WZrC [P-62m, no. 189] was studied in PET-OMat-S (machine-learned potential), where its bulk modulus K equals 230 GPa.
PtHfS4 [P-3m1, no. 164] was studied in rVV10, where its lowest ω_opt(Γ) (< 0 if imaginary) equals 27.59 cm-1, its average κL at 300 K equals 28.61 W m⁻¹ K⁻¹, its in-plane (⊥ c) lattice thermal conductivity at 300 K equals 41.93 W m⁻¹ K⁻¹, its lattice thermal conductivity in the c direction at 300 K equals 1.976 W m⁻¹ K⁻¹ and its isotropic average of the lattice thermal conductivity tensor at 300 K in the absence of isotopic disorder equals 29.22 W m⁻¹ K⁻¹.
Within r2SCAN, Ti2TaMoNb2C6 [C2] is found to have a minimum first-shell distance around Ti of 2.175 Å and a distance from titanium to the furthest atom in its first coordination sphere of 2.211 Å.
Within PBEsol, ordered Ga1.5Al0.5NP [P3m1, no. 156] (uniaxial strain ε = -0.75% along [11-20]) is found to have a cell parameter a of 3.504 Å, a lattice constant c of 11.67 Å, a theoretical density of 4.388 g/cm^3, a mean NN distance of 2.046 Å, a minimum first-shell distance around P of 2.253 Å and a distance from phosphorus to the furthest atom in its first coordination sphere of 2.351 Å.
Within SevenNet-l3i5 (machine-learned potential), In3Ga2As5 [R3m] (+3% biaxial strain in the (0001) plane, other dimensions held) (remark: without LO-TO splitting) is found to have a maximum zone-center phonon frequency (no LO-TO splitting) of 216 cm-1. As measured, unstrained In0.6Ga0.4As (alloy, F-43m) has a highest zone-centre phonon of 255 cm⁻¹ (far-infrared reflectivity).
Mn2CoGa [F-43m] (+0.8% biaxial strain in the (111) plane) was studied in PBEsol (remark: doubtful), where its total magnetic moment per atom equals 0.50 Bohr magnetons per atom. In experiments on unstrained Mn2CoGa (F-43m), the saturation moment per atom is 0.505 μB (polycrystal, SQUID magnetometry at 5 K in 5 T).
Within r2SCAN, blue gold (In2Au) is found to have a ρ(300 K) of 7.7 uOhm cm. In the lab, In2Au (Fm-3m) shows a resistivity of 6.3 μΩ cm (273 K).
Co2TaAl3 [Cmmm] was studied in WC (remark: doubtful: it includes the strain energy of another functional's geometry), where its E_form equals -0.27 eV atom⁻¹.
Within non-SCC DFTB (tight binding), α-quartz SiO2 [P3221] (remark: without LO-TO splitting) is found to have a maximum zone-center phonon frequency (no LO-TO splitting) of 1178 cm-1. Measurements on it find a highest zone-centre phonon of 1157 cm⁻¹ (1.5 K, infrared reflectivity fit).
Within PBEsol, ordered Mg0.25Zn0.75Te [P-43m, no. 215] is found to have a lowest ω_opt(Γ) (< 0 if imaginary) of 44.01 cm-1, a mean high-frequency relative permittivity of 8.125, an orientationally averaged refractive index in the long-wavelength limit of 2.850 and a signed birefringence (nε − nω) of 0.000.
rock salt InN (biaxially strained by -0.8% in the (110) plane) was studied in SOGGA, where its strain energy per atom equals 2.001 meV/atom and its mean in-plane normal stress in the tension-positive convention equals -3.046 GPa.
Within r2SCAN, RuRh2In [Fm-3m] is found to have an E_form of -0.02 eV atom⁻¹.
Co4N [Pm-3m] was studied in WC, where its calculated band-gap energy equals 0.00 eV.
Al3SbS4Se2 [Cm, no. 8] was studied in PBEsol, where its electron effective mass equals 1.16 m_0.
Ba2SrCa [P4mm] was studied in AM05, where its ρ0λ along c equals 35.07 10⁻¹⁶ Ω m².
Within r2SCAN, half-Heusler ZnLiAs [F-43m, no. 216] (uniaxial strain ε = +1% along [110]) is found to have a strain energy per atom of 0.611 meV/atom and a uniaxial stress (tension positive) of 1.195 GPa.